First-principles data

Formula; Symmetry; System; Functional; Remark; Result; lab value
anti-CdCl2-type Cs2O; R-3m; -; GGA-PBEsol; -; directionally averaged hole effective mass (harmonic mean) 2.218 m0; -
BaCaSn2O6; P4/mmm; cell parameters taken from SrCaSn2O6; GGA-PBE; doubtful; directionally averaged hole effective mass (harmonic mean) 1.913 m0; -
GaAlN2; Cm; -; r²SCAN; -; directionally averaged hole effective mass (harmonic mean) 0.542 m0; -
CdF2; -; sheet, +2% biaxial strain in its plane; WC; doubtful; directionally averaged hole effective mass (harmonic mean) 3.108 m0; -
InAlSb2; P-4m2; biaxially strained by +2% in the (110) plane, cell otherwise fixed; GGA-PBEsol; doubtful: the gap is so narrow that the bands may be inverted; directionally averaged hole effective mass (harmonic mean) 0.046 m0; -
InGa3Al2As6; P3m1; -1% (11-20) biaxial strain; r²SCAN+rVV10; -; directionally averaged hole effective mass (harmonic mean) 0.229 m0; -
2H-tungsten disulphide; P6_3/mmc; -; r²SCAN+rVV10; -; directionally averaged hole effective mass (harmonic mean) 0.654 m0; WS2 (single-layer 2H, P63/mmc): hole mass = 0.45 m_e (monolayer, doped, 85 K, ARPES)
LaScInBiO6; Pm; -; optB86b-vdW; -; directionally averaged hole effective mass (harmonic mean) 2.241 m0; -
Ge3Si7; Imm2; -; GFN1-xTB (tight binding); doubtful: the gap is so narrow that the bands may be inverted; directionally averaged hole effective mass (harmonic mean) 0.222 m0; -
Al2PAs; Cm; -; LAK; -; directionally averaged hole effective mass (harmonic mean) 0.339 m0; -
BaO6BrCl; Cc; +1.6% biaxial strain in the (010) plane; GGA-PBEsol; doubtful; directionally averaged hole effective mass (harmonic mean) 6.668 m0; -
SiCO4; C2; -; GGA-PBE; doubtful; directionally averaged hole effective mass (harmonic mean) 5.778 m0; -
Y3Si6N11; P4bm; -; r²SCAN; -; directionally averaged hole effective mass (harmonic mean) 1.574 m0; -
SrMgS2; R-3m; -; WC; -; directionally averaged hole effective mass (harmonic mean) 0.462 m0; -
NaLiNb2O6; R3; uniaxial [0001] strain of +3%; DFT-LDA; -; directionally averaged hole effective mass (harmonic mean) 2.761 m0; -
titania; P3_221; -; revPBE; doubtful; directionally averaged hole effective mass (harmonic mean) 1.664 m0; TiO2 (anatase, I41/amd): hole mass = 0.8 m_e
SiGe3O8; Immm; -2% (001) biaxial strain; GGA-PBE; -; "directionally averaged hole effective mass (harmonic mean) 1.292 m0; energy relative to the unstrained structure 16.73 meV atom⁻¹; half-trace of the in-plane stress tensor (compression negative) -14.47 GPa"; -
BaSrTiPbO6; Pmm2; +2.4% (001) biaxial strain; PBE+rVV10L; doubtful; directionally averaged hole effective mass (harmonic mean) 1.203 m0; -
HgZnS2; Cm; uniaxial [010] strain of -3%; r²SCAN; -; "directionally averaged hole effective mass (harmonic mean) 0.316 m0; energy relative to the unstrained structure 4.063 meV atom⁻¹; uniaxial stress σ (positive in tension) -1.915 GPa"; -
nickel(IV) oxide; R-3m; +2.4% (0001) biaxial strain; DFT-LDA; doubtful; directionally averaged hole effective mass (harmonic mean) 3.706 m0; -
GaAlPSb; I2_12_12_1; -; GGA-PBEsol; -; directionally averaged hole effective mass (harmonic mean) 0.143 m0; -
MgSc6HfO12; C2; -; r²SCAN; -; directionally averaged hole effective mass (harmonic mean) 3.008 m0; -
Mg3CdZn2O6; Cm; -; GGA-PBEsol; doubtful; directionally averaged hole effective mass (harmonic mean) 0.961 m0; -
Ga4AlAs5; I-4; -; GGA-PBEsol; -; directionally averaged hole effective mass (harmonic mean) 0.105 m0; -